Calculated properties

Calculations on the (001) facet of Zr₃Co₂Ge₃ [Cmcm, No. 63] with r2SCAN yield a γ_surf of 1.9 J/m2.
With r2SCAN, we obtain for V3PdCu [I4mm] a net spin moment of 0.0 μB/atom.
Calculations on CuBe₁₅O₁₆ [Cm, No. 8] with r2SCAN yield a theoretical VBM–CBM gap of 0.8 eV.
With r2SCAN, we obtain for Ca6Pd5 [Immm] a net spin moment of 0.0 μB/atom.
With r2SCAN, we obtain for L10 iron palladium [P4/mmm, No. 123] (face: (0 0 1)) a (001) surface energy (lowest-energy termination) of 1.43 J/m2 and a work function Φ of the (001) surface (lowest-energy termination) of 4.63 eV.
With r2SCAN, we obtain for the (023) facet of Y₄AgS₂ [Cmcm, No. 63] a work function φ of 3.2 eV.
With r2SCAN, we obtain for YFe5B2 [Immm] a heat of formation of -0.2 eV/atom.
With r2SCAN, we obtain for Sc₄AgAlSi₄ [P4/m, No. 83] a density of 4.03 g cm⁻³, a formation energy with respect to competing phases of 9 meV per atom, a cohesive energy of 4.84 eV/atom and a N(E_F) of 0.29 per eV per atom.
Calculations on LiIn(CO₃)₂ [R3̄, No. 148] with HSE06 yield a theoretical direct band gap of 6.24 eV.
With r2SCAN+rVV10, we obtain for Li₂TlBr₅ [Cm, No. 8] a heat of formation of -1.1 eV/atom.
Calculations on ZrTaC₂ [R3̄m, No. 166] with r2SCAN yield a net spin moment of 0.0 μB/atom.
With HSE06, we obtain for lanthanum zinc titanate (La₂ZnTiO₆) [P2₁/c, No. 14] a theoretical direct band gap of 4.75 eV, a density of 6.56 g cm⁻³ and a formation energy with respect to competing phases of 25 meV per atom. In the lab, it shows a band gap of 3.9 eV (powder, diffuse reflectance).
Calculations on Pt₂AlCrO₈ [Immm, No. 71] with r2SCAN+U (remark: the magnetic order is undecided) yield a maximum local magnetic moment of 1.87 Bohr magnetons, a magnetisation μ_0M of 0.12 T, an absolute spin polarisation at the Fermi level of 67 % and an energy of the lowest non-ferromagnetic order relative to the ferromagnetic state of 3 meV per magnetic atom.
Calculations on the (111) surface of double perovskite Ba2MnWO6 [Fm-3m] with r2SCAN+U yield an adsorption energy for H₂O bound to a cationic metal or metalloid centre of -0.87 eV, an adsorption energy for CO bound to a cationic metal or metalloid centre of -0.65 eV and a ΔΔE_ads(CO − H₂O) at a metal/metalloid ion site of 0.22 eV.
Calculations on CdHf(BO₃)₂ [R3̄, No. 148] with r2SCAN yield a heat of formation of -2.7 eV/atom.
With r2SCAN, we obtain for the (101̄) facet of CuMg₅O₆ [C2/m, No. 12] (remark: on (10−1), next to Cu and O) a H₂ dissociation barrier relative to the adsorbed molecule at the r2SCAN level of 0.97 eV, a r²SCAN barrier height E_b for dissociative chemisorption of gaseous H₂ of 0.902 eV, a r2SCAN energy of H₂ fragments coadsorbed on neighboring sites of 0.53 eV and a r²SCAN transition state energy for dissociative chemisorption of H₂ of 0.90 eV.
With r2SCAN+rVV10, we obtain for Ca₂GaSnN [P2₁/m, No. 11] a shear modulus μ of 35 GPa and an elastic modulus (E) of 87 GPa.
With r2SCAN, we obtain for Ba24CrHf5O36 [P-1] a density of 6.69 g cm⁻³, a formation energy with respect to competing phases of 65 meV per atom and a cohesive energy of 5.87 eV/atom.
Calculations on a substitutional Ge impurity at the P site in strontium phosphide (Sr₃P₂) [I4̄2d, No. 122] with the study of a defect (r2SCAN+rVV10, against HSE06's band edges) yield an E_f(defect) at E_F = (E_V + E_C)/2 for the most favorable chemical potentials of 0.51 eV.
With r2SCAN, we obtain for the (10-12) surface of SrIr2O6 [P-31m] (remark: may be polar) a γ_surf of 0.9 J/m2.
Calculations on GdHfGe [P4/nmm, No. 129] with r2SCAN yield a density of 9.74 g cm⁻³, a formation energy with respect to competing phases of 31 meV per atom, a cohesive energy of 5.47 eV/atom and a N(E_F) of 0.41 per eV per atom.
Calculations on K₂ZnSb(SH)S₃ [P1̄, No. 2] with r2SCAN yield a shear modulus μ of 13 GPa and an elastic modulus (E) of 32 GPa.
With r2SCAN, we obtain for Ba₂₄Ge₇O₃₆(NO₄) [I4̄m2, No. 119] (remark: the magnetic order is undecided) a maximum local magnetic moment of 0.15 Bohr magnetons and a magnetisation μ_0M of 0.01 T.
With HSEsol, we obtain for MgTeO₄ [P2₁/c, No. 14] a net spin moment of 0.0 μB/atom.